Simulation summary

AlGa3P4 [P-43m], on the lattice of AlIn3P4 | DFT-PBEsol (remark: without LO-TO splitting) | highest optical phonon frequency at Γ: 338 cm⁻¹
trigonal CsTlI2 [#164] | DFT-PBE (remark: without LO-TO splitting) | highest optical phonon frequency at Γ: 64 cm⁻¹
tetragonal La2CoCuSb4 [#115] | PET-OMat-S (machine-learned potential) (remark: without LO-TO splitting) | highest optical phonon frequency at Γ: 185 cm⁻¹
trigonal AuCuSn2 [#164] | optB88-vdW (remark: without LO-TO splitting) | highest optical phonon frequency at Γ: 207 cm⁻¹
orthorhombic lead sulfate [#31] | SevenNet-l3i5 (machine-learned potential) (remark: without LO-TO splitting) | highest optical phonon frequency at Γ: 1046 cm⁻¹; vs expt.: PbSO4 (Pnma): highest zone-centre phonon 1157 cm⁻¹ (Raman)
Pd2In7Sn3 [P3m1] | PET-OMat-S (machine-learned potential) (remark: without LO-TO splitting) | highest optical phonon frequency at Γ: 144 cm⁻¹
tetragonal LiBeAs [#129], under uniaxial strain of -2% in the [100] direction | DFT (LDA) (remark: without LO-TO splitting) | highest optical phonon frequency at Γ: 580 cm⁻¹
PbFCl-type zirconium oxysulfide, under uniaxial strain of -3% in the [110] direction, other dimensions fixed | DFT-PBE (remark: without LO-TO splitting) | highest optical phonon frequency at Γ: 600 cm⁻¹
cubic indium nitride [#216], (111) plane strained biaxially by +3% | DFT-PBE (remark: without LO-TO splitting) | highest optical phonon frequency at Γ: 422 cm⁻¹; vs expt.: InN (F-43m): highest zone-centre phonon 457 cm⁻¹ (film, Raman scattering)
tetragonal bismuth [#141] | DFT (LDA) (remark: without LO-TO splitting) | highest optical phonon frequency at Γ: 81 cm⁻¹; vs expt.: Bi (phase not stated): highest zone-centre phonon 97 cm⁻¹ (single crystal, A1g mode, Raman spectroscopy)
HgMg2SeTe2 [P3m1], -1.2% biaxial strain in the (0001) plane | DFT-PBEsol (remark: without LO-TO splitting) | highest optical phonon frequency at Γ: 292 cm⁻¹
rhombohedral InGaSe2 [#160], (0001) plane strained biaxially by +1% | PET-OMat-S+D3(BJ) (machine-learned potential) (remark: without LO-TO splitting) | highest optical phonon frequency at Γ: 256 cm⁻¹
rhombohedral ScInGa2S6 [#146] | SevenNet-0 (machine-learned potential) (remark: without LO-TO splitting) | highest optical phonon frequency at Γ: 318 cm⁻¹
monoclinic Au3Fe [#12] | SevenNet-0 (machine-learned potential) (remark: doubtful: it relaxed to a cell whose proportions differ from the given one's by over 8%; without LO-TO splitting) | highest optical phonon frequency at Γ: 193 cm⁻¹
tetragonal ScAlN2 [#123] | DFT-PBEsol (remark: without LO-TO splitting) | highest optical phonon frequency at Γ: 633 cm⁻¹
cubic TaNiSi [#216] | DFT-PBEsol (remark: without LO-TO splitting) | highest optical phonon frequency at Γ: 310 cm⁻¹
wurtzite boron phosphide [#186] | DFT-PBE (remark: without LO-TO splitting) | highest optical phonon frequency at Γ: 804 cm⁻¹; vs expt.: BP (zinc blende, F-43m): highest zone-centre phonon 794 cm⁻¹ (300 K, Raman scattering)
cubic NaMoN3 [#221] | PET-MAD-S 1.6 (machine-learned potential) (remark: without LO-TO splitting) | highest optical phonon frequency at Γ: 562 cm⁻¹
rhombohedral Cd2Zn3SeTe4 [#160] | Stillinger-Weber (force field) (remark: without LO-TO splitting) | highest optical phonon frequency at Γ: 275 cm⁻¹
cubic HfAuAl [#216] | DFT (r2SCAN) (remark: without LO-TO splitting) | highest optical phonon frequency at Γ: 258 cm⁻¹
tetragonal InGa2AsSb2 [#119] | DFT (r2SCAN) (remark: without LO-TO splitting) | highest optical phonon frequency at Γ: 239 cm⁻¹
hexagonal cadmium telluride | PET-MAD-S 1.6 (machine-learned potential) (remark: without LO-TO splitting) | highest optical phonon frequency at Γ: 142 cm⁻¹; vs expt.: CdTe (F-43m): highest zone-centre phonon 141 cm⁻¹ (Raman scattering)
tetragonal ReMoO6 [#99] | SevenNet-0 (machine-learned potential) (remark: without LO-TO splitting) | highest optical phonon frequency at Γ: 935 cm⁻¹
Li2GeTeO6 [R3] | DFT-PBE (remark: without LO-TO splitting) | highest optical phonon frequency at Γ: 728 cm⁻¹